Computed values

Calculations on Ni<sub>3</sub>P (No. 82) with B3LYP yield a volume per atom of 11.1 Å3/atom. Experiment gives it a volume of 10.98 Å³/atom (diffraction).
Calculations on C15 LuAl<sub>2</sub> with HSEsol yield a volume per atom of 19.0 Å3/atom.
With GGA-PBE, we obtain for K2Ce(PO4)2 (I41/amd) a volume per atom of 16.5 Å3/atom. In experiments on it, the volume is 15.86 Å³/atom (diffraction).
Calculations on CrSi (P213) with HSEsol yield a volume per atom of 12.3 Å3/atom. When it is measured, the volume is 12.33 Å³/atom (diffraction).
Calculations on Ti<sub>2</sub>CS MAX phase with B3LYP yield a volume per atom of 12.7 Å3/atom. When Ti2CS (P63/mmc) is measured, the volume is 12.49 Å³/atom (diffraction).
Calculations on Ba<sub>5</sub>(BO<sub>3</sub>)<sub>3</sub>F (No. 62) with GGA-PBEsol yield a volume per atom of 15.9 Å3/atom. In experiments on it, the volume is 16.12 Å³/atom (293 K, diffraction).
With B3LYP, we obtain for BaZnF4 (Cmc21) a volume per atom of 15.7 Å3/atom. In experiments on BaZnF4 (Cmc21), the volume is 14.93 Å³/atom (290 K, diffraction).
With PBE+U, we obtain for CdCr<sub>2</sub>Se<sub>4</sub> spinel a volume per atom of 23.4 Å3/atom. Experiment gives it a volume of 22.12 Å³/atom (diffraction).
Calculations on zinc-blende AlAs with r²SCAN yield a volume per atom of 22.9 Å3/atom. In experiments on it, the volume is 22.67 Å³/atom (diffraction).
With r²SCAN, we obtain for Td-WTe<sub>2</sub> a volume per atom of 27.9 Å3/atom.
With GGA-PBEsol, we obtain for CuFeSe<sub>2</sub> (No. 111) a volume per atom of 19.7 Å3/atom. As measured, CuFeSe2 (P-42c) has a volume of 21.12 Å³/atom (diffraction).
Calculations on InI (Cmcm) with HSEsol yield a volume per atom of 35.3 Å3/atom. In experiments on it, the volume is 37.20 Å³/atom (diffraction).